| crystal | space group | case | lab value | theory | remark | result |
|---|---|---|---|---|---|---|
| La2CoGa | R3m | - | - | r2SCAN | - | volume per atom 24.8 Å^3/atom |
| MoRhAl | I4mm | - | - | LDA | - | E_f -0.50 eV per atom |
| K₂CdSiS₄ | I4̄2m | - | - | PET-OMAD-S (machine-learned potential) | - | bulk modulus B0 27 GPa |
| Hf₃S₄Te₂ | C2/m | (100) plane strained biaxially by -2% | - | r2SCAN+D3(BJ) | - | electronic DOS in a window of about ±0.2 eV centered on the Fermi energy 0.132 states/eV per atom; strain energy Es 4.051 meV atom⁻¹; ⟨σ∥⟩ (tension positive) -1.172 GPa |
| WSnO₄ (tungsten tin oxide) | P2₁3 | - | WSnO4 (Pnna): volume = 13.65 Å³/atom (diffraction) | HSE06 | - | volume per atom 18.2 Å^3/atom |
| Ba3V2O8 | R-3m | at 12 GPa | - | r2SCAN | - | lowest q = 0 optical phonon frequency ν_opt (minus sign if imaginary) 61.53 cm⁻¹; mean high-frequency relative permittivity 3.957; directionally averaged long-wavelength refractive index 1.989; birefringence Δn (ne − no) 0.015 |
| TaNb5N3 | Cm | - | - | vdW-DF3-opt2 | - | electronic DOS in a window of about ±0.2 eV centered on the Fermi energy 0.390 states/eV per atom |
| NbWTiO₉ (niobium tungsten titanium oxide) | P3m1 | - | - | r2SCAN-L | - | net magnetic moment μ 0.25 μB/atom |
| TaZrVN₃ (tantalum zirconium vanadium nitride) | P3 | keeping the TaNbVN₃ lattice | - | PBEsol | - | calculated bandgap 0.00 eV |
| SnGeSSe | R3m | - | - | MACE-MPA-0 (machine-learned potential) | without LO-TO splitting | highest-frequency Γ mode without LO–TO splitting 217 cm⁻¹ |
| TlLaF₄ (thallium lanthanum fluoride) | P4/mmm | - | - | PET-MAD-S 1.6 (machine-learned potential) | - | mean κ_lat (T = 300 K) 1.950 W m⁻¹ K⁻¹; in-plane (⊥ c) lattice thermal conductivity at room temperature 2.234 W m⁻¹ K⁻¹; c-axis lattice thermal conductivity at room temperature 1.382 W m⁻¹ K⁻¹; Tr(κL)/3 at room temperature with zero isotopic mass variance 1.950 W m⁻¹ K⁻¹ |
| MgCdSn₂As₄ (magnesium cadmium tin arsenide) | I4̄ | - | - | r2SCANh | - | calculated bandgap 0.91 eV |
| Y-Pt-Al compound YPt₅Al₂ | I4/mmm | - | - | HSEsol | - | lowest q = 0 optical phonon frequency ν_opt (minus sign if imaginary) 78.34 cm⁻¹ |
| Mo-Cu-Al compound MoCuAl₄ | I4/mmm | keeping the TiCuAl₄ lattice | - | HSE06 | - | calculated bandgap 0.00 eV |
| Zr2SSeTe2 | P3m1 | -0.8% uniaxial strain along [11-20] | - | LDA | - | electronic DOS in a window of about ±0.2 eV centered on the Fermi energy 0.432 states/eV per atom |
| Y-Sc-In compound YScIn₆ | P4/mmm | - | - | PBEsol | without LO-TO splitting | highest-frequency Γ mode without LO–TO splitting 191 cm⁻¹ |
| Bi₃SbTe₄I₄ | P3m1 | - | - | LDA | - | E_f -0.50 eV per atom |
| SrPdO3 | Cmcm | - | - | PBEsol | - | volume per atom 12.1 Å^3/atom |
| Ag₂HgPbSe₂Te₂ | Fmm2 | - | - | PBEsol | - | bulk modulus B0 47 GPa |
| ordered WSi₀.₅Ge₁.₅ | C2 | keeping the Ti₂SiGe₃ lattice | - | WC | - | electronic DOS in a window of about ±0.2 eV centered on the Fermi energy 0.379 states/eV per atom |
| Nb-Ru-Fe compound NbRuFe₄ | F4̄3m | - | - | TPSS | - | electronic DOS in a window of about ±0.2 eV centered on the Fermi energy 1.206 states/eV per atom; spin polarization near the Fermi level -18.51 %; largest on-site spin moment 1.992 μ_B |
| Pd-Al compound PdAl | Pmmn | keeping the NiAl lattice | - | HSE06 | - | calculated bandgap 0.00 eV |
| CsAuMgTe2 | Cmme | - | - | MACE-MPA-0 (machine-learned potential) | - | E_f -0.82 eV per atom |
| InAl₇N₅AsP₂ | Pm | uniaxial strain ε = +1% along [010] | - | GW (G0W0 from HSE06) | - | calculated bandgap 1.08 eV |